{"formula": "ordered GaP0.5As0.5", "sg": "R-3m", "xc": "DFT (LDA)", "V/N [A^3/atom]": 17.2}
{"formula": "AlB2-type TiB2", "xc": "DFT-PBE", "V/N [A^3/atom]": 8.6, "measured": "volume = 8.55 Å³/atom (diffraction)"}
{"formula": "wurtzite ZnO", "case": "+1.2% (0001) biaxial strain", "xc": "DFT-PBEsol", "V/N [A^3/atom]": 11.9, "measured": "unstrained ZnO (P63mc): volume = 11.80 Å³/atom (diffraction)"}
{"formula": "SiC", "sg": "P3m1", "case": "+1.5% (0001) biaxial strain", "xc": "GFN1-xTB (tight binding)", "V/N [A^3/atom]": 11.8, "measured": "unstrained SiC (27-layer polytype, R3m): volume = 10.34 Å³/atom (diffraction)"}
{"formula": "BaHgO2", "sg": "R-3m", "case": "-0.5% biaxial strain in the (0001) plane", "xc": "SCAN", "V/N [A^3/atom]": 23.9, "measured": "unstrained BaHgO2 (P6322): volume = 20.59 Å³/atom (diffraction)"}
{"formula": "zinc-blende CdTe", "case": "+2.4% axial strain in the [110] direction", "xc": "r2SCAN+D3(BJ)", "V/N [A^3/atom]": 34.9, "measured": "unstrained CdTe (F-43m): volume = 34.01 Å³/atom (diffraction)"}
{"formula": "fcc Pt", "case": "-1.6% axial strain in the [110] direction", "xc": "PET-OMat-S (machine-learned potential)", "V/N [A^3/atom]": 15.6, "measured": "unstrained Pt (Fm-3m): volume = 15.08 Å³/atom (diffraction)"}
{"formula": "hexagonal close-packed Ca", "case": "initial structure: hcp", "xc": "DFT (LDA)", "V/N [A^3/atom]": 37.6, "measured": "Ca (Fm-3m): volume = 43.34 Å³/atom (diffraction)"}
{"formula": "ordered Sc0.5In0.5N", "sg": "R3m", "case": "+1.5% axial strain in the [11-20] direction", "xc": "DFT-PBEsol", "V/N [A^3/atom]": 14.8}
{"formula": "cubic SrF2", "sg": "Fm-3m", "xc": "PET-OMAD-S (machine-learned potential)", "V/N [A^3/atom]": 15.9, "measured": "volume = 16.26 Å³/atom (diffraction)"}
{"formula": "TaWAl6", "sg": "Cmmm", "xc": "PET-OMat-S (machine-learned potential)", "V/N [A^3/atom]": 15.6}
{"formula": "zinc-blende ZnS", "xc": "rev-vdW-DF2", "V/N [A^3/atom]": 19.8, "measured": "volume = 19.84 Å³/atom (diffraction)"}
{"formula": "tetragonal BaCu2S2", "case": "+3% (001) biaxial strain", "xc": "PET-OMat-S+D3(BJ) (machine-learned potential)", "V/N [A^3/atom]": 19.1, "measured": "unstrained BaCu2S2 (Pnma): volume = 19.51 Å³/atom (diffraction)"}
{"formula": "MoAg", "sg": "Pmma", "xc": "DFT-r2SCAN", "V/N [A^3/atom]": 16.2}
{"formula": "rock-salt ZrC", "sg": "Fm-3m", "case": "+1.5% biaxial strain in the (001) plane", "xc": "DFT-r2SCAN", "V/N [A^3/atom]": 13.4, "measured": "unstrained ZrC (Fm-3m): volume = 12.98 Å³/atom (298 K, diffraction)"}
{"formula": "ordered W0.5Mo2.5Pt", "sg": "P-4m2", "xc": "PET-OMat-S (machine-learned potential)", "V/N [A^3/atom]": 15.7}
{"formula": "ordered Zr0.5Hf0.5N", "sg": "P-6m2", "xc": "DFT-r2SCAN", "V/N [A^3/atom]": 11.8}
{"formula": "Zr2HfCN2", "sg": "I4/mmm", "xc": "MACE-MPA-0 (machine-learned potential)", "V/N [A^3/atom]": 12.3}
{"formula": "InAl2N3", "sg": "I-4m2", "xc": "DFT-PBEsol", "V/N [A^3/atom]": 12.0}
{"formula": "PtAlCu2", "sg": "I-4m2", "xc": "DFT-r2SCAN", "V/N [A^3/atom]": 13.0}
{"formula": "chalcopyrite MgGeP2", "xc": "DFT-PBEsol", "V/N [A^3/atom]": 21.9}
{"formula": "ordered GaP0.75As0.25", "sg": "P-4m2", "xc": "DFT-PBEsol", "V/N [A^3/atom]": 20.7}
{"formula": "L12 HfIr3", "xc": "DFT (LDA)", "V/N [A^3/atom]": 14.9, "measured": "volume = 15.13 Å³/atom (diffraction)"}
{"formula": "half-Heusler VFeSb", "case": "at a pressure of 6 GPa", "xc": "DFT (LDA)", "V/N [A^3/atom]": 14.9}
{"formula": "LaAuGe", "sg": "P6_3mc", "xc": "DFT-r2SCAN", "V/N [A^3/atom]": 23.9, "measured": "volume = 23.45 Å³/atom (diffraction)"}
{"formula": "tetragonal perovskite PbTiO3", "case": "+0.8% (001) biaxial strain", "xc": "DFT-PBEsol", "V/N [A^3/atom]": 12.6, "measured": "unstrained PbTiO3 (P4mm): volume = 12.62 Å³/atom (298 K, diffraction)"}
{"formula": "B3 AlSb", "case": "+2.25% axial strain in the [111] direction", "xc": "optB88-vdW", "V/N [A^3/atom]": 30.5, "measured": "unstrained AlSb (F-43m): volume = 28.86 Å³/atom (diffraction)"}
{"formula": "Na2Te", "sg": "Fm-3m", "xc": "PBEsol+D3(BJ)", "V/N [A^3/atom]": 29.7, "measured": "volume = 32.42 Å³/atom (diffraction)"}
{"formula": "half-Heusler TiNiGe", "sg": "F-43m", "case": "at a pressure of 12 GPa", "xc": "DFT-PBEsol", "V/N [A^3/atom]": 13.7}
{"formula": "B2 YCu", "xc": "DFT-PBE", "V/N [A^3/atom]": 21.0}
{"formula": "B3N2P", "sg": "I-4m2", "case": "+2% (100) biaxial strain", "xc": "GFN1-xTB (tight binding)", "V/N [A^3/atom]": 8.1}
{"formula": "rock-salt CaS", "sg": "Fm-3m", "case": "at a pressure of 1 GPa", "xc": "SevenNet-l3i5 (machine-learned potential)", "V/N [A^3/atom]": 23.0, "measured": "CaS (Fm-3m) at ambient pressure: volume = 23.03 Å³/atom (diffraction)"}